Computed values

AuIn2 (Fm-3m) by DFT (r2SCAN) => bulk modulus 68 GPa
body-centered tetragonal In by RPBE => bulk modulus 31 GPa [observed: bulk modulus = 39.23 GPa (298 K)]
BaV2O6·H2O (P2_12_12_1) by vdW-DF2, Reuss's bound, as under hydrostatic pressure => bulk modulus 31 GPa
rock-salt MgS (Fm-3m) by LAK => bulk modulus 81 GPa [observed: bulk modulus = 78.9 GPa (powder, high-pressure equation of state)]
gamma-TiAl (P4/mmm) by RPBE => bulk modulus 108 GPa [observed: TiAl (γ, P4/mmm): bulk modulus = 111 GPa]
rock salt LiI by PBE+D3 => bulk modulus 24 GPa [observed: bulk modulus = 16.84 GPa (NaCl structure, Murnaghan fit to 45 kbar, piston displacement compression)]
rock salt SrTe by BLYP => bulk modulus 29 GPa [observed: bulk modulus = 40 GPa]
hcp Ho (P63/mmc) by vdW-DF3-opt2 => bulk modulus 44 GPa [observed: bulk modulus = 40.2 GPa (hcp, 300 K)]